DFT results

| crystal | space group | system | functional | remark | result | measured |
|---|---|---|---|---|---|---|
| TiSi₂C₃ | I4̄m2 | +2% (001) biaxial strain | GW (G₀W₀@PBE) | - | computed energy band gap 1.3 eV | - |
| Sr4VO6 | R-3c | - | PBE+U | - | average volume per atom 15 Å3/atom | - |
| ordered CdS₀.₂Se₀.₄Te₀.₄ | Imm2 | - | PET-MAD-S 1.6 (machine-learned potential) | - | wavenumber of the lowest-lying optical phonon at the Brillouin zone centre (negative if imaginary) -38.85 1/cm | - |
| TaSiC₂ | R3m | - | DFT (PBEsol) | - | formation energy from the elements 0.1 eV/atom | - |
| NiCdSb₃ | I4mm | keeping the PtCdSb₃ lattice | DFT (PBE) | doubtful | mean density of states in a window of roughly ±0.2 eV centred on EF 0.593 states/eV per atom | - |
| Li₂FeTe₂ | P4̄m2 | ferromagnetic (100) sheets with alternating magnetization | DFT (PBE) | - | highest spin magnetic moment among all atomic sites 3.150 μB; ΔE relative to the FM-initialized calculation -54.58 meV per Fe atom | - |
| lithium selenate | Cmcm | - | DFT (PBE) | - | directionally averaged hole effective mass (harmonic mean) 2.353 m_e | - |
| vanadium dioxide | Fm3̄m | P = 6 GPa | DFT (PBEsol) | - | mean density of states in a window of roughly ±0.2 eV centred on EF 0.628 states/eV per atom; average band velocity magnitude at EF 1.520 10⁵ m/s; spin polarization near EF 100 %; highest spin magnetic moment among all atomic sites 1.105 μB | - |
| Y₃AlO₆ | R3 | - | HSE06@PBE | - | computed minimum vertical band gap 6.481 eV | - |
| Cs₂HgSe | P4/mmm | ordered P4/mmm structure with 67% unlike-atom pairs | MACE-MPA-0 (machine-learned potential) | - | average volume per atom 42 Å3/atom | - |
| Co₃Ni₃Cd₂N₂ | Pmmm | +4.5% axial strain along [100] at fixed cross-section | DFT (PBEsol) | - | magnetic moment 0.4 μB per atom | - |
| ordered Si₀.₅Sn₀.₅ | Pmma | -0.75% (001) biaxial strain | DFT (r2SCAN) | doubtful | mean density of states in a window of roughly ±0.2 eV centred on EF 0.041 states/eV per atom | - |
| AgCuIn₂Se₄ | Ama2 | - | DFT (PBEsol) | - | computed energy band gap 0.0 eV | AgCuIn2Se4 (alloy, I-42d): band gap = 1.14 eV (film, optical absorption) |
| natrite (sodium carbonate) | - | +0.75% (001) biaxial strain | DFT (PBE) | - | average volume per atom 12 Å3/atom | unstrained Na2CO3 (C2/m): volume = 11.39 Å³/atom (110 K, diffraction) |
| FeRu | Pm3̄m | +2% biaxial strain in (001), no Poisson relaxation | RPBE | - | mean density of states in a window of roughly ±0.4 eV centred on EF 1.002 states/eV per atom; highest spin magnetic moment among all atomic sites 2.697 μB | - |
| ordered CdS₀.₅Se₀.₅ | P4̄m2 | [100]–[001] shear strain: +1.2% | MACE-MPA-0 (machine-learned potential) | without LO-TO splitting | highest-frequency Γ mode without LO–TO splitting 227 1/cm | - |
| PbTi₂SiO₈ | P3m1 | P = 2 GPa | DFT (PBEsol) | - | electron band mass 0.81 m_e | - |
| YLaCl₆ | P6̄ | +2% (0001) biaxial strain | DFT (r2SCAN) | - | average volume per atom 26 Å3/atom | - |
| In₄GaAlP₆ | Cm | uniaxial strain ε = +1.5% along [100] | DFT (r2SCAN) | - | electron band mass 0.12 m_e | - |
| ordered Sn₀.₅Si₃Ge₁.₅C₂ | R3m | - | MACE-MPA-0 (machine-learned potential) | without LO-TO splitting | highest-frequency Γ mode without LO–TO splitting 803 1/cm | - |
| titanium dibromide | - | isolated sheet, +1.2% uniaxial strain along the shortest lattice vector | r2SCAN+rVV10 | doubtful: the gap is so narrow that the bands may be inverted | electron band mass 1.33 m_e | - |
| ordered SbP₀.₅As₁.₅Ga | Pm | - | PET-OMat-S (machine-learned potential) | without LO-TO splitting | highest-frequency Γ mode without LO–TO splitting 350 1/cm | - |
| Nb₄C₃Si MAX phase | - | - | revPBE | doubtful: it includes the strain energy of another functional's geometry | formation energy from the elements -0.6 eV/atom | - |
| ordered Sn₀.₂₅Si₀.₂₅Ge₀.₅ | I4̄2d | -2% (001) biaxial strain | HSE06@PBE | - | computed energy band gap 0.9 eV | - |